Calculated properties

At the DFT (LDA) level, cubic RhSbS [P213] shows a calculated minimum direct energy gap of 1.166 eV.
At the DFT-HSE06 level, orthorhombic B3NP2 [Imm2] ([010] axis strained uniaxially by -1.5%) shows a calculated minimum direct energy gap of 2.121 eV.
According to vdW-DF-cx, anatase (TiO2) has a calculated minimum direct energy gap of 2.368 eV. Measurements on it find a smallest direct gap of 3.98 eV (anatase, experiment quoted from earlier work).
At the sX-LDA level, orthorhombic LiTlCl2 [Cmcm] (-3% (010) biaxial strain) shows a calculated minimum direct energy gap of 4.047 eV.
According to optB88-vdW, tetragonal Ag2AlBS4 [I-4] has a calculated minimum direct energy gap of 2.202 eV.
According to GW (G₀W₀@HSE06), rhombohedral Li2NaInCl6 [R3] (-1.6% (10-10) biaxial strain) has a calculated minimum direct energy gap of 6.837 eV.
At the DFT-HSE06 level, trigonal InCdGaF6 [P312] ((0001) plane strained biaxially by +3.6%, remaining dimensions unchanged) shows a calculated minimum direct energy gap of 4.123 eV.
According to evGW0@r2SCAN, Cu2GaAlOSe3 [P1] has a calculated minimum direct energy gap of 0.948 eV.